First-principles data

BiSb (bismuth antimonide) (space group Cmc21) / r2SCAN+D4 / theoretical band-gap energy 0.00 eV
BaCaFe4O8 (space group P-31m) / r2SCAN+U / theoretical band-gap energy 3.65 eV
Tl2SiXeF6 (space group I4/mmm) / DFT-HSE06 / theoretical band-gap energy 5.59 eV
MgZrF6 (space group Fm-3m) / an optimally tuned hybrid with spin-orbit coupling / theoretical band-gap energy 12.94 eV
Na3CuO2 (sodium copper oxide) (space group Ibam), treated as non-magnetic / DFT-PBE / theoretical band-gap energy 1.20 eV
Ga4B9N9Se4 (space group R-3m) / r2SCAN+rVV10 / theoretical band-gap energy 2.39 eV
BaP2 (barium phosphide) (space group P21/c) / r2SCAN+rVV10 / theoretical band-gap energy 0.72 eV
YCo4B (yttrium cobalt boride) (space group P6/mmm) / DFT-PBE / theoretical band-gap energy 0.00 eV
NbON (space group P3m1) / DFT-HSE06 / theoretical band-gap energy 3.20 eV; vs experimental value: NbON (P21/c): optical gap 2.1 eV (at an unstated temperature, on a film)
IrTeBr (space group C2/m) / DFT-HSE06 / theoretical band-gap energy 1.50 eV
delafossite-type NbCuN2 / DFT-HSE06 / theoretical band-gap energy 1.28 eV; vs experimental value: optical gap 1.3 eV (optical absorption onset)
Rb3GdCu2S4 (space group R-3m) / DFT-r2SCAN / theoretical band-gap energy 0.68 eV
NaSiO3H (space group P21) / DFT-HSE06 / theoretical band-gap energy 6.37 eV
Rb2CuVS4 (rubidium copper vanadium sulfide) (space group Fddd) / DFT-PBE / theoretical band-gap energy 0.97 eV
KBa2Mn2Bi5 (space group Cmcm) / DFT-r2SCAN / theoretical band-gap energy 0.00 eV
tephroite (Mn2SiO4) / DFT-HSE06 / theoretical band-gap energy 3.78 eV
Ba4S3Cl2 (space group R-3m) / DFT-HSE06 / theoretical band-gap energy 3.62 eV
Th2SrGeSe3 (space group Cc) / DFT-HSE06 / theoretical band-gap energy 0.77 eV
NaBaBi intermetallic (space group P-62m) / DFT-HSE06 / theoretical band-gap energy 0.90 eV
S2O3Cl4 (space group P-1) / DFT-HSE06 / theoretical band-gap energy 3.93 eV
LaBiOSe2 (space group P4/nmm) / DFT-HSE06 / theoretical band-gap energy 1.02 eV
K2AlF5 (potassium aluminum fluoride) (space group P4/mmm) / DFT-HSE06 / theoretical band-gap energy 8.67 eV
Nb3Si (niobium silicide) (space group I-4), treated as non-magnetic / DFT-r2SCAN / theoretical band-gap energy 0.00 eV; vs experimental value: Nb3Si (A15, Pm-3n): band gap 0 eV (a metal, no gap)
GaSbO4 (space group I41md) / an optimally tuned hybrid with spin-orbit coupling / theoretical band-gap energy 3.61 eV